{"compound": "InGa3As4", "space_group": "Pmm2", "system": "neutral As-on-Ga antisite (site 1 of 2), 32-atom cell", "method": "HISS", "computed largest energy gap near the Fermi level [eV]": 0.670, "computed energy gap between occupied and unoccupied states [eV]": 0.670, "measured": "In0.25Ga0.75As (alloy, F-43m): band gap = 1.18 eV (film, strained on GaAs, optical measurement)"}
{"compound": "K3V5O14", "space_group": "P31m", "system": "S substituting for O (site 1 of 4), 1 in 28", "method": "r2SCAN0", "computed largest energy gap near the Fermi level [eV]": 3.728, "computed energy gap between occupied and unoccupied states [eV]": 3.728}
{"compound": "2H beta-CuCNS", "system": "Ta at the Cu position, 1 in 8", "method": "PBE0", "remark": "doubtful: the step to a band edge, which was taken from another method's bands, may not hold here", "computed largest energy gap near the Fermi level [eV]": 0.844, "computed energy gap between occupied and unoccupied states [eV]": 0.844, "measured": "undoped CuCNS (P63mc): band gap = 3.6 eV"}
{"compound": "CuYS2", "space_group": "No. 14", "method": "mBEEF", "computed largest energy gap near the Fermi level [eV]": 1.674, "computed energy gap between occupied and unoccupied states [eV]": 1.674}
{"compound": "double perovskite MoCaSr2O6", "system": "Mg at the Ca position, 1 in 4", "method": "RS-DDH", "computed largest energy gap near the Fermi level [eV]": 4.310, "computed energy gap between occupied and unoccupied states [eV]": 4.310, "measured": "undoped MoCaSr2O6 (P21/c): optical gap = 2.7 eV (at room temperature, from the onset of optical absorption)"}
{"compound": "zinc-blende MgSe", "system": "Cr at the Mg position, 6.25% Cr", "method": "r2SCAN", "computed largest energy gap near the Fermi level [eV]": 1.746, "computed energy gap between occupied and unoccupied states [eV]": 0.000, "measured": "undoped MgSe (zinc blende, F-43m): band gap = 4.05 eV (300 K)"}
{"compound": "Cs4Cu2SbBi", "space_group": "No. 38", "system": "Hg at the Cu position, 1 in 8", "method": "HSE06", "remark": "doubtful: the cells may be in different spin or electronic states, so their differences needn't come from the stated change", "computed largest energy gap near the Fermi level [eV]": 1.014, "computed energy gap between occupied and unoccupied states [eV]": 0.000}
{"compound": "Cd3S2Se", "space_group": "No. 31", "system": "Ga at the Cd position (next to 4 S), 1 in 12", "method": "HSE06", "computed largest energy gap near the Fermi level [eV]": 1.228, "computed energy gap between occupied and unoccupied states [eV]": 0.000}
{"compound": "Al2PAs", "space_group": "P3m1", "system": "Sn substituting for Al (site 5 of 8), 1 in 32", "method": "TM", "remark": "doubtful: the moment doesn't fit the electron count, so bands are partly filled on this k-mesh", "computed largest energy gap near the Fermi level [eV]": 0.763, "computed energy gap between occupied and unoccupied states [eV]": 0.000}
{"compound": "ordered Hf0.5Zr0.5GeO4", "space_group": "No. 6", "system": "neutral O vacancy (site 1 of 8), 24-atom cell", "method": "rev-vdW-DF2", "computed largest energy gap near the Fermi level [eV]": 1.698, "computed energy gap between occupied and unoccupied states [eV]": 1.698}
{"compound": "Na2ZnSn2S6", "space_group": "Fdd2", "method": "LDA", "computed largest energy gap near the Fermi level [eV]": 1.619, "computed energy gap between occupied and unoccupied states [eV]": 1.619, "measured": "band gap = 2.71 eV (orthorhombic)"}
{"compound": "ordered GaP0.75As0.25", "space_group": "No. 121", "method": "PBEsol", "computed largest energy gap near the Fermi level [eV]": 1.293, "computed energy gap between occupied and unoccupied states [eV]": 1.293, "measured": "GaP0.75As0.25 (alloy, F-43m): band gap = 2.12 eV (300 K, indirect, single-crystal epitaxial film, optical measurement)"}
{"compound": "InCu2TlCl6", "space_group": "No. 148", "method": "HSE06", "computed largest energy gap near the Fermi level [eV]": 2.816, "computed energy gap between occupied and unoccupied states [eV]": 2.816}
{"compound": "C40 CrSi2", "space_group": "P6222", "method": "HSE06", "computed largest energy gap near the Fermi level [eV]": 1.354, "computed energy gap between occupied and unoccupied states [eV]": 1.354, "measured": "band gap = 0.35 eV (C40 hexagonal, indirect)"}
{"compound": "Na2LiScCl6", "space_group": "R3", "system": "Sr substituting for Na (site 2 of 2), 1 in 6", "method": "r2SCAN", "computed largest energy gap near the Fermi level [eV]": 4.608, "computed energy gap between occupied and unoccupied states [eV]": 0.000}
{"compound": "ordered In0.5Ga0.375Al0.125P", "space_group": "No. 6", "system": "neutral In vacancy (site 1 of 4), 32-atom cell", "method": "HSE06", "remark": "doubtful: the moment doesn't fit the electron count, so bands are partly filled on this k-mesh", "computed largest energy gap near the Fermi level [eV]": 0.935, "computed energy gap between occupied and unoccupied states [eV]": 0.000, "total magnetic moment per cell [Bohr magnetons]": 1.5, "highest spin moment of any atom [Bohr magnetons]": 0.484}
{"compound": "W3MoS2Te6", "space_group": "Pmm2", "method": "OFR2", "computed largest energy gap near the Fermi level [eV]": 0.422, "computed energy gap between occupied and unoccupied states [eV]": 0.422}
{"compound": "HgBeS2", "space_group": "No. 160", "system": "Sb at the Hg position, 1 in 13", "method": "r2SCAN+SOC", "computed largest energy gap near the Fermi level [eV]": 1.271, "computed energy gap between occupied and unoccupied states [eV]": 0.000}
{"compound": "Bi2O2Se", "space_group": "I4/mmm", "system": "Te substituting for Se, 20% Te", "method": "HISS+SOC", "computed largest energy gap near the Fermi level [eV]": 0.977, "computed energy gap between occupied and unoccupied states [eV]": 0.977}
{"compound": "Ga3Al4As6Sb", "space_group": "Imm2", "system": "neutral Ga vacancy (site 2 of 3), 28-atom cell", "method": "vdW-DF-cx", "computed largest energy gap near the Fermi level [eV]": 0.585, "computed energy gap between occupied and unoccupied states [eV]": 0.000}
{"compound": "SnHfO4", "space_group": "No. 119", "method": "DD-r2SCANH", "computed largest energy gap near the Fermi level [eV]": 5.941, "computed energy gap between occupied and unoccupied states [eV]": 5.941}
{"compound": "perovskite ZnGeO3", "space_group": "No. 62", "system": "Ru at the Ge position, 1 in 8", "method": "DD-RSH-CAM", "computed largest energy gap near the Fermi level [eV]": 3.979, "computed energy gap between occupied and unoccupied states [eV]": 3.979, "total magnetic moment per cell [Bohr magnetons]": 2, "highest spin moment of any atom [Bohr magnetons]": 1.413}
{"compound": "ordered In0.75Al0.25P0.5Sb0.5", "space_group": "No. 6", "method": "HSE06", "computed largest energy gap near the Fermi level [eV]": 0.601, "computed energy gap between occupied and unoccupied states [eV]": 0.601}
{"compound": "TaLaBa2O6", "space_group": "No. 148", "system": "Se at the O position, 1 in 18", "method": "HSE06", "computed largest energy gap near the Fermi level [eV]": 3.703, "computed energy gap between occupied and unoccupied states [eV]": 3.703}
{"compound": "GaB4P4Sb", "space_group": "I-4", "system": "Si substituting for P, 1 in 16", "method": "MS1", "computed largest energy gap near the Fermi level [eV]": 1.372, "computed energy gap between occupied and unoccupied states [eV]": 0.000}
{"compound": "ordered Ga0.125Al0.875N", "space_group": "No. 38", "method": "HSE12s", "computed largest energy gap near the Fermi level [eV]": 4.527, "computed energy gap between occupied and unoccupied states [eV]": 4.527}
{"compound": "Ga7P2As4Sb", "space_group": "No. 160", "system": "Pb at the Ga position (site 3 of 7), 1 in 21", "method": "HSE06", "remark": "doubtful: the moment doesn't fit the electron count, so bands are partly filled on this k-mesh", "computed largest energy gap near the Fermi level [eV]": 0.227, "computed energy gap between occupied and unoccupied states [eV]": 0.000, "total magnetic moment per cell [Bohr magnetons]": 0.500, "highest spin moment of any atom [Bohr magnetons]": 0.060}
{"compound": "Pd10Na20S19O", "space_group": "No. 8", "method": "HSE06", "computed largest energy gap near the Fermi level [eV]": 2.093, "computed energy gap between occupied and unoccupied states [eV]": 2.093}
{"compound": "InScO3", "space_group": "No. 146", "system": "neutral In vacancy (site 2 of 2), 40-atom cell", "method": "r2SCAN", "computed largest energy gap near the Fermi level [eV]": 2.759, "computed energy gap between occupied and unoccupied states [eV]": 0.753}
{"compound": "ordered Mg0.5Hg0.5Se", "space_group": "No. 11", "system": "Cd at the Hg position, 1 in 8", "method": "DD-r2SCANH", "computed largest energy gap near the Fermi level [eV]": 1.545, "computed energy gap between occupied and unoccupied states [eV]": 1.545}
{"compound": "Rb2ZrF6", "space_group": "P-3m1", "system": "O substituting for F, 1 in 18", "method": "HSE06", "computed largest energy gap near the Fermi level [eV]": 3.706, "computed energy gap between occupied and unoccupied states [eV]": 3.706, "total magnetic moment per cell [Bohr magnetons]": 1, "highest spin moment of any atom [Bohr magnetons]": 0.871}
{"compound": "AsS2", "space_group": "No. 4", "system": "Ga at the As position (site 3 of 4), 1 in 8", "method": "PBEsol+D3", "computed largest energy gap near the Fermi level [eV]": 1.283, "computed energy gap between occupied and unoccupied states [eV]": 1.283}